Calculated properties

compound  symmetry  system  experiment  theory  remark  result
trigonal Ge₁₁Si  P3m1  -  -  r²SCAN  -  hole mass (harmonic mean over directions) 0.067 m_e
graphite (carbon)  P6₃/mmc  [11̄00], [112̄0] shear strain component = +2.25%  unstrained C (graphite, P63/mmc): band gap = 0.0 eV (0 K)  rVV10  -  calculated band gap 0.0 eV
Co3NiSi8  Cmmm  -1% uniaxial strain along [100]  -  GGA-PBE  -  longest distance from Co to its first shell of neighbours 2.323 Å; mean transverse strain 0.335 %
2H-tungsten diselenide  -  -  highest zone-centre phonon = 310 cm⁻¹ (resonant Raman scattering)  GFN1-xTB (tight binding)  without LO-TO splitting  highest zone-center phonon 311 cm-1
t-hafnium oxide  -  -  -  LDA+U  doubtful  hole mass (harmonic mean over directions) 1.624 m_e
hexagonal B₂NP  P6̄m2  -  -  rVV10  -  bulk modulus 87 GPa
MoSeTe  -  sheet  -  GGA-PBE  -  density of states within about 0.2 eV of the Fermi level 0.316 states/eV per atom
orthorhombic GeSi  Pmma  ε_[001] = +2.4%, uniaxial  -  PET-MAD-S 1.6 (machine-learned potential)  -  volume 22 Å³/atom